Experimentally, WS2 (R3m) has an ionisation energy of 5.74 eV (film, 1 layer). DFT-PBE gives a sheet of WS2 [P63/mmc] (2 layers) an ionization energy of 5.28 eV.
DFT-r2SCAN predicts that a Cu(Ga)⁰ center in InCuGa2O4 [P-6m2] (relative to the pure elements, supercell of 32 atoms) (remark: doubtful: it includes the strain energy of another functional's geometry) has a formation energy of 3.69 eV.
PBE+D3(BJ) predicts that a V(Zn)⁰ center (next to 3 S and 1 Se) in Zn2SSe [R3m] (28-site supercell) (remark: doubtful) has a net spin moment of the cell of 0.323 μB and a largest spin moment on one atom of 0.079 μB.
DFT-r2SCAN predicts that a Bi(S) center in a sheet of Al2SeS (sublattice concentration 1/8) has a net spin moment of the cell of 1 μB and a largest spin moment on one atom of 0.218 μB.
SevenNet-l3i5 (machine-learned potential) predicts that Si substituting for P in KH2PO3Te [Cm] (1 in 4) has a substitution energy of -1.52 eV.
DFT-PBEsol gives HfSnO4(1 0 0) surface [Cmmm] (slab thickness = 13.4 Å) an electron affinity of 5.93 eV.
DFT-PBEsol predicts that a Sn(Ni)⁰ center (site 2 of 2) in AgCu3Ni2Sn2 [Pm] (32-site supercell) has a density of states within about 0.4 eV of the Fermi level of 0.374 states/eV per atom.
DFT-PBEsol predicts that B4 MgS has a highest zone-centre vibration of the computed cell of 344.1 cm⁻¹.
PBE+D3 gives Zn6Te3S2Se [P-4m2] an electron effective mass of 0.12 electron masses.
PET-OMat-S+D3(BJ) (machine-learned potential) predicts that a V(N)⁰ center (site 4 of 4) in Al2TaNbN4O2 [P1] (relative to the pure elements, supercell of 30 atoms) has a formation energy of 3.72 eV.
PBE+D3(BJ) predicts that an isolated sheet of NbMoSe4 [Cm] (2-layer stack) has a cleavage energy of 0.67 J/m².
PBE+D3(BJ) predicts that Zr2HfSnTe8 [P2/m] has a density of states within about 0.4 eV of the Fermi level of 0.425 states/eV per atom.